Calculated properties

At the SG4 level, L12 Pd$_{3}$Sn (-0.75% biaxial strain in the (111) plane) shows a calculated band gap of 0.0 eV.

At the HSE06 level, monoclinic BeBrCl$_{3}$Cu$_{2}$ (Cm) shows a calculated band gap of 3.9 eV.

At the HISS level, tetragonal Cd$_{4}$SSe$_{2}$Te (I-42m) (on the lattice of Hg4SSe2Te) shows a calculated band gap of 1.8 eV.

At the r2SCAN level, tetragonal Al$_{2}$BiP (I-42d) (+3% uniaxial strain along [001]) shows a calculated band gap of 1.3 eV.

At the PBEsol level, CuAu-ordered GaAlN2 (P-4m2) (at 7.5 GPa) shows a calculated band gap of 3.0 eV.

At the evGW0@r²SCAN level, orthorhombic Hg$_{2}$MgTe$_{4}$Zn (Pmm2) shows a calculated band gap of 1.2 eV.

At the HSE06 level, cubic Mn$_{4}$PtTa (F-43m) shows a calculated band gap of 0.0 eV.

According to r2SCAN, orthorhombic Mn$_{6}$NbTa$_{2}$V$_{3}$ (Cmmm) (+3% biaxial strain in the (010) plane, other dimensions held) has a calculated band gap of 0.0 eV.

At the WC level, tetragonal AuPdSn$_{4}$ (P4/mmm) shows a calculated band gap of 0.0 eV.

According to SCAN+rVV10, cubic Ga$_{2}$NSc$_{6}$ (Fm-3m) has a calculated band gap of 0.0 eV.

At the PBE0 level, tetragonal CdHg$_{2}$MgTe$_{4}$ (I-42m) shows a calculated band gap of 1.6 eV.

According to PBEsol, GaAl6Sb4As3 (R3m) has a calculated band gap of 0.3 eV.

At the rVV10 level, hexagonal N (P6$_{3}$/mmc) (at 1.5 GPa) shows a calculated band gap of 6.0 eV. In the lab, N2 (Pa-3) shows an optical gap of 8.5 eV (film, 6 K, VUV absorption).

According to HSE06, calcite (CCaO$_{3}$) (at 4 GPa) has a calculated band gap of 7.2 eV.

At the r²SCAN+SOC level, Sn2PbSi (P3m1) (on the lattice of Sn2GeSi) shows a calculated band gap of 0.0 eV.

At the vdW-DF-cx level, monoclinic La$_{2}$MgO$_{6}$Ti (C2/m) (+1.2% uniaxial strain along [001]) shows a calculated band gap of 3.2 eV.